SG4 predicts that AlB4P3As2 (R3m) (P = 6 GPa) has a calculated band-gap energy of 0.00 eV.
DFT (LDA) predicts that Mg7In (Fm-3m) has a density of states within about 0.2 eV of the Fermi energy of 0.416 states/eV per atom.
rVV10 gives carbon diselenide (Cmce) (remark: doubtful: two programs disagree under rVV10) an atomic volume of 27.9 Å^3/atom.
HSEsol gives LiAgAl2S4 (I-4) (cell parameters taken from LiAgAl2Se4) (remark: without LO-TO splitting) an ω_max(Γ) of 389 cm⁻¹.
DFT (LDA) predicts that cadmium diphosphate (C2/m) has a calculated band-gap energy of 2.86 eV.
DFT-HSE06 gives TiPtTe4 (P-3m1) a density of states within about 0.2 eV of the Fermi energy of 0.286 states/eV per atom.
mBEEF predicts that rhombohedral LaFeO3 (R-3c) has a magnetic moment of 0.99 μB/atom. In experiments on LaFeO3 (orthorhombic perovskite, Pnma), the saturation moment per atom is 0.0088 μB (single crystal, in a saturating field, weak ferromagnetic moment of canted antiferromagnet, bulk).
PET-MAD-S 1.6 (machine-learned potential) predicts that Pt2Au (I4/mmm) has an atomic volume of 16.1 Å^3/atom.
DFT-HSE06 gives Ga2Al2P3Sb (C2) a calculated band-gap energy of 1.75 eV.
PBEsol+D3 predicts that BSi2P (I-42d) has a lowest optical phonon frequency at Γ (imaginary shown as negative) of 193.1 cm⁻¹.
DFT-r2SCAN gives Na2HOCl (P2_1/m) a low-frequency dielectric constant of 6.2.
DFT-PBEsol predicts that Y4Hf3ZrSb4 (C2/m) has a density of states within about 0.4 eV of the Fermi energy of 0.904 states/eV per atom, a Voigt–Reuss–Hill shear modulus of 46.59 GPa, a Young's modulus (Voigt–Reuss–Hill average) of 118.9 GPa, a Γ-point frequency of the computational cell's topmost phonon branch of 213.2 cm⁻¹, a ΔE_mix vs. I4/mmm YZrSb and I4/mmm YHfSb of -0.142 meV/atom and a Voigt-Reuss-Hill Poisson ratio ν_VRH of 0.276.
MACE-MPA-0+D3(BJ) (machine-learned potential) gives La2Y2O4TeSe (Amm2) (+2% biaxial strain parallel to (001)) a strain energy per atom of 8.883 meV/atom and an average in-plane stress (tensile positive) of 3.523 GPa.
DFT (LDA) predicts that WAl4 (I4/m) has an atomic volume of 14.8 Å^3/atom.
LAK gives WPtAl (P4/nmm) (remark: doubtful: it includes the strain energy of another functional's geometry) a ΔE_f of -0.29 eV per atom.
DFT-PBEsol predicts that Mg2Hg2S3Se (R3m) (-2% biaxial strain in the (11-20) plane) has a lowest optical phonon frequency at Γ (imaginary shown as negative) of 18.19 cm⁻¹.
DFT-PBEsol gives Be2Cd2SeTe3 (Amm2) an atomic volume of 26.2 Å^3/atom.
GFN1-xTB (tight binding) predicts that 3R-tungsten(IV) selenide (remark: doubtful: it relaxed to a cell whose proportions differ from the given one's by over 8%) has an atomic volume of 18.7 Å^3/atom. In experiments on WSe2 (P63/mmc), the volume is 20.15 Å³/atom (diffraction).
DFT-PBEsol predicts that Mg2CuGaSe4 (I-42m) has an atomic volume of 23.7 Å^3/atom.
DFT-PBEsol predicts that Cs2K3NaH4F2 (C2) has an atomic volume of 22.8 Å^3/atom.
r2SCAN+D3(BJ) predicts that indium(II) sulfide (C2/m) has a lowest optical phonon frequency at Γ (imaginary shown as negative) of 45.41 cm⁻¹.
optB88-vdW predicts that NbTaS3Te (P3m1) (remark: doubtful: it includes the strain energy of another functional's geometry) has a ΔE_f of -1.04 eV per atom.
DFT-PBEsol gives Y2PtAg (Fm-3m) a ΔE_f of -0.77 eV per atom.
RPA@r2SCAN predicts that Li4ZnN2 (R-3m) has a ΔE_f of -0.46 eV per atom.